Calculated properties

## orthorhombic LaAlO3 in No. 74, at p = 9 GPa
PBE results
atomic volume: 10.7 Å^3/atom
measured: LaAlO3 (Pm-3m) at ambient pressure: volume 11.11 Å³/atom (diffraction)

## trigonal MgZnSe2 in No. 156, biaxially strained by -0.8% in the (0001) plane
PBEsol results
strain energy: 1.049 meV/atom
avg. in-plane stress (+ = tension): -0.804 GPa

## Zn2SSe in P3m1, -1.6% biaxial strain in the (0001) plane
PBEsol results
direction-averaged hole mass mh (harmonic mean): 0.333 m0
strain energy: 5.179 meV/atom
avg. in-plane stress (+ = tension): -2.379 GPa

## rhombohedral AlCu in No. 166, lattice fixed to that of PtCu
LAK results
D(E) averaged from about 0.2 eV below to about 0.2 eV above EF: 0.303 states/eV per atom
Fermi-surface average of vF: 8.761 10⁵ m/s

## InGaPAs in Pmm2
PBEsol results
atomic volume: 23.9 Å^3/atom

## ZrAl2 in Fd-3m
PET-MAD-S 1.6 (machine-learned potential) results
bulk elastic modulus: 111 GPa

## Cs4BaBr6 in R-3c, +3.6% uniaxial strain along [11-20]
PBE results
remark: doubtful
direction-averaged hole mass mh (harmonic mean): 2.163 m0

## orthorhombic Fe3CoB2 in No. 42
PBE results
atomic volume: 8.9 Å^3/atom

## rutile CuF2 in No. 136, biaxially strained by -1.2% in the (001) plane
PBEsol results
strain along the (001) plane normal: 1.465 %

## rhombohedral RuIr in No. 166, lattice fixed to that of RuNi
SCAN results
D(E) averaged from about 0.2 eV below to about 0.2 eV above EF: 0.682 states/eV per atom
Fermi-surface average of vF: 8.747 10⁵ m/s

## rhombohedral GaAl3As3Sb in No. 160
PBEsol results
bulk elastic modulus: 65 GPa

## tetragonal Nb2CN in No. 129
LDA results
remark: doubtful
D(E) averaged from about 0.4 eV below to about 0.4 eV above EF: 0.459 states/eV per atom

## trigonal WTaSSe3 in No. 156
optB88-vdW results
D(E) averaged from about 0.2 eV below to about 0.2 eV above EF: 0.462 states/eV per atom

## orthorhombic AlOCl in No. 59
PBE+D3(BJ) results
remark: without LO-TO splitting
highest phonon wavenumber at q = 0 (without LO–TO splitting): 794 cm-1

## TaW4Ge3Si7 in Cm
PBEsol results
⟨dNN⟩ (Ta site, 10-fold coordination): 2.658 angstrom

## beta-tin Si
PBE results
lowest q = 0 optical phonon frequency ν_opt (minus sign if imaginary): 130.2 cm-1

## Ge3Si in P3m1, -0.75% biaxial strain in the (0001) plane
PET-OMat-S (machine-learned potential) results
remark: without LO-TO splitting
highest phonon wavenumber at q = 0 (without LO–TO splitting): 387 cm-1

## Tl2MgZnH6 in Fm-3m, +0.8% biaxial strain in the (110) plane
PBEsol results
strain energy: 0.406 meV/atom
avg. in-plane stress (+ = tension): 0.845 GPa

## hexagonal Co8SiGe3 in No. 187, at p = 5 GPa
r2SCAN results
theoretical band gap: 0.00 eV

## Ge2SeTe, two-dimensional (2D) nanosheet, under an in-plane biaxial strain of +1.5%
GLLB-SC results
effective mass of electrons: 0.22 m0

## monoclinic Si4CSn3 in No. 6, [100] axis strained uniaxially by +2.4%
MACE-MPA-0 (machine-learned potential) results
atomic volume: 22.4 Å^3/atom

## D022 TaAl3
LDA results
bulk elastic modulus: 146 GPa

## bcc Au
optB88-vdW results
Fermi-surface average of vF: 14.44 10⁵ m/s
c11: 160.0 GPa
c12: 163.4 GPa
c44: 79.63 GPa

## orthorhombic InAuS in No. 67
PBE results
remark: doubtful
a: 6.211 angstrom
lattice constant c: 5.813 angstrom
⟨dNN⟩ (S site, 2-fold coordination): 2.327 angstrom

## orthorhombic Ge4C in No. 74
PW91 results
D(E) averaged from about 0.2 eV below to about 0.2 eV above EF: 0.180 states/eV per atom

## tetragonal Ag4SrSe2I2 in No. 123
PET-OMat-S (machine-learned potential) results
lowest q = 0 optical phonon frequency ν_opt (minus sign if imaginary): -43.61 cm-1

## Ba2SnTiO6 in Pmm2
r2SCAN results
E_f: -2.94 eV/atom

## hexagonal TiOs2 in No. 194, lattice fixed to that of ZrOs2
PBEsol results
D(E) averaged from about 0.4 eV below to about 0.4 eV above EF: 1.088 states/eV per atom

## tetragonal PF4Br in No. 129
LDA results
effective mass of electrons: 0.56 m0

## B20 NiSi
AM05 results
atomic volume: 11.1 Å^3/atom
measured: NiSi (Pnma): volume 12.09 Å³/atom (diffraction)

## rhombohedral LaSc2In2N5 in No. 160
PET-OMAD-S+D3(BJ) (machine-learned potential) results
E_f: -1.05 eV/atom

## sphalerite (ZnS)
rev-vdW-DF2 results
remark: doubtful: it includes the strain energy of another functional's geometry
E_f: -0.93 eV/atom
measured: formation enthalpy -209 kJ/mol (cubic (α))